When orthorhombic In2Ga2PAs2Sb (space group Pmm2) (-0.8% uniaxial strain along [001]) is calculated with revPBE+D3(BJ), the atomic volume is 26.0 Å3/atom.
We ran SevenNet-l3i5 (machine-learned potential) on Pb2ZrSnO6 (space group Pmm2) and found that its atomic volume is 14.7 Å3/atom.
When orthorhombic Pt2SnSi (space group Pmn2_1) (-2% biaxial strain in the (001) plane) is calculated with PBEsol, the mean density of states in a window of roughly ±0.2 eV centred on EF is 0.269 states/eV per atom and the mean biaxial stress (tension positive) is -5.116 GPa.
When tetragonal MnFePd6 (space group P4/mmm) is calculated with vdW-DF, the mean density of states in a window of roughly ±0.2 eV centred on EF is 0.677 states/eV per atom, the spin polarization P close to the Fermi level is -25.09 % and the largest single-site spin moment (m_max) is 3.811 μ_B.
When tetragonal NaBiSn2O6 (space group P4mm) (on the lattice of NaBiTi2O6) is calculated with PBE, the electron effective mass m* is 0.35 m_e.
When MgCuAl4O8 (space group F-43m) is calculated with PBEsol, the net magnetic moment μ is 0.07 μB/atom.
We ran PBEsol on monoclinic CoNi4Si10 (space group C2/m) (-0.5% biaxial strain in the (001) plane) and found that its maximum first-shell bond length around nickel is 2.351 Å and its lattice strain perpendicular to the (001) planes is 0.568 %.
When trigonal BeZn3O4 (space group P3m1) is calculated with PBE, the orientationally averaged effective hole mass (harmonic average) is 0.756 m_e.
We ran PBEsol on a two-dimensional crystal of HfZrS2Se2 (-1.5% biaxial strain in its plane) and found that its IP is 5.74 eV.
We ran PBEsol on Mg8S7Se (space group P3m1) and found that its electron effective mass m* is 0.25 m_e.
We ran PBEsol on monoclinic ScInN2 (space group C2/m) (+2% biaxial strain in the (001) plane, other dimensions held) and found that its mean biaxial stress (tension positive) is 8.734 GPa.
When CoPtNi2 (space group P2/m) is calculated with PBE, the calculated energy gap is 0.00 eV.
We ran PBE+D3(BJ) on rhombohedral Cd2SSe (space group R-3m) (remark: doubtful) and found that its mean density of states in a window of roughly ±0.2 eV centred on EF is 0.105 states/eV per atom.
When tetragonal perovskite KNbO3 (+1.6% uniaxial strain along [100]) is calculated with r2SCAN+D3(BJ), the atomic volume is 12.9 Å3/atom. Experimentally, unstrained KNbO3 (P4mm) has a volume of 12.98 Å³/atom (diffraction).
We ran LDA on cubic NiO (space group F-43m) and found that its net magnetic moment μ is 0.61 μB/atom.
We ran r2SCAN+rVV10 on monoclinic W2Mo2Te5SSe2 (space group Cm) (+2.4% biaxial strain in the (100) plane) and found that its maximum first-shell bond length around tellurium is 2.758 Å and its lattice strain perpendicular to the (100) planes is -1.229 %.
When cubic MgZnSc4O8 (space group F-43m) (on the lattice of MgZnIn4O8) is calculated with PBEsol, the electron effective mass m* is 0.47 m_e.
We ran PBE+U on rhombohedral Pb3Mn2O6 (space group R-3c) and found that its largest single-site spin moment (m_max) is 4.550 μ_B.
We ran PBEsol on cubic Ti2AlO4 (space group Fd-3m) (at 3 GPa) and found that its mean density of states in a window of roughly ±0.4 eV centred on EF is 0.478 states/eV per atom.
We ran PBEsol on Cr3Si-type Ta3Si and found that its atomic volume is 16.3 Å3/atom.
We ran MEAM (force field) on tetragonal MnCo4Ni3 (space group P-4m2) and found that its bulk modulus B is 191 GPa.
When cubic AlSb (space group F-43m) (-0.8% uniaxial strain along [110]) is calculated with PBEsol, the atomic volume is 29.1 Å3/atom. In the lab, unstrained AlSb (F-43m) shows a volume of 28.86 Å³/atom (diffraction).
When monoclinic InGa3O6 (space group Cm) (+0.75% uniaxial strain along [010]) is calculated with GFN1-xTB (tight binding), the atomic volume is 11.9 Å3/atom.
We ran PET-OMAD-S (machine-learned potential) on AuAgZn2 (space group Fm-3m) and found that its Voigt–Reuss–Hill shear modulus is 25.85 GPa, its aggregate Young's modulus Y (VRH) is 72.32 GPa, its elastic stiffness constant C11 is 127.4 GPa, its elastic stiffness constant C12 is 114.7 GPa, its elastic stiffness constant C44 is 59.24 GPa and its Poisson's ratio (Voigt–Reuss–Hill average) is 0.399.